When TlBr (Pm-3m) is measured, the zone-centre TO phonon is 43 cm⁻¹ (table mostly at 300 K). With r2SCAN+D3, we obtain for CsCl-type TlBr (Pm-3m) (remark: without LO-TO splitting) a highest phonon wavenumber at q = 0 (without LO–TO splitting) of 41 cm⁻¹. With DD-RSH-CAM, we obtain for CaMg$_{2}$Bi$_{2}$ (P$\bar{3}$m1) (lattice parameters and atomic positions from r2SCAN+rVV10) (remark: without spin–orbit coupling, which may invert its bands) a calculated bandgap energy of 1.20 eV. Calculations on PrAlO3 (R-3c) with optB86b-vdW (remark: 4f levels left out) yield a calculated bandgap energy of 4.10 eV. In experiments on Na2Ta4O11 (R-3c), a = 6.198, c = 36.56 Å (293 K, diffraction). With BLYP, we obtain for natrotantite (Na$_{2}$Ta$_{4}$O$_{11}$) a cell length a of 6.332 Å and a c lattice constant of 37.224 Å. Calculations on perovskite YTiO$_{3}$ with B3LYP yield an isotropic shear modulus of 65.1 GPa, a Young's modulus (isotropic average) of 173 GPa, an effective isotropic Poisson ratio of 0.331, a C11 of 295 GPa, a C12 of 154 GPa and a C13 of 146 GPa. In the lab, Cu2ZnSnSe4 (I-42m) shows a = 5.681, c = 11.34 Å (stannite, 300 K). Calculations on Cu2ZnSnSe4 (I-42m) with PBE0 yield a cell length a of 5.703 Å and a c lattice constant of 11.504 Å. With r2SCAN with its own U and V, we obtain for Magnéli phase V$_{5}$O$_{9}$ (geometry: r2SCAN+U) a μ$_{spin}$(V) of 1.54 μ_B. With HSE06+D3, we obtain for L12 FePd$_{3}$ (Pm$\bar{3}$m) a volume per atom of 13.8 Å3/atom. In the lab, P4O10 (R3c) shows a formation enthalpy of -360 kcal/mol for P2O5 (M form, 291 K, from white P, combustion calorimetry). With PBE0, we obtain for hexagonal P$_{4}$O$_{10}$ a heat of formation of -2.03 eV per atom. As measured, K3SmGa3B12S12I (P6322) has an optical gap of 2.35 eV (diffuse reflectance). Calculations on K$_{3}$SmGa$_{3}$B$_{12}$S$_{12}$I (P6$_{3}$22) (at the r²SCAN equilibrium geometry) with B3LYP (remark: 4f levels left out) yield a calculated bandgap energy of 3.90 eV. When SnGeS3 (P21/c) is measured, b = 10.22, c = 6.873 Å (on the paper's own axes). With rev-vdW-DF2, we obtain for SnGeS$_{3}$ (P2$_{1}$/c) a cell length a of 7.260 Å, a unit cell dimension b of 10.125 Å, a c lattice constant of 6.900 Å and a unit-cell angle β of 105.10 deg. As measured, Cs2HgSn3Se8 (P212121) has a volume of 33.20 Å³/atom (293 K, diffraction). Calculations on Cs$_{2}$HgSn$_{3}$Se$_{8}$ (P2$_{1}$2$_{1}$2$_{1}$) with DFT (LDA) yield a volume per atom of 30.7 Å3/atom. In the lab, MoSi2 (I4/mmm) shows a formation enthalpy of -137.1 kJ/mol (298 K, combustion calorimetry). With HSEsol, we obtain for alpha-MoSi2 (I4/mmm) a heat of formation of -0.61 eV per atom. In the lab, PbWO4 (I41/a) shows an optical gap of 4.2 eV (room-temperature reflectance maximum). With QSGW, we obtain for scheelite-type PbWO$_{4}$ (at the r²SCAN equilibrium geometry) a calculated smallest valence-to-conduction band separation at the same k-point of 5.91 eV. With PBE+D3, we obtain for C14 ScMn$_{2}$ a volume per atom of 13.6 Å3/atom. Measurements on ScF3 (Pm-3m) find a formation enthalpy of -4.2214 eV/atom (298 K). With revPBE+D3, we obtain for ScF$_{3}$ (Pm$\bar{3}$m) a heat of formation of -3.85 eV per atom.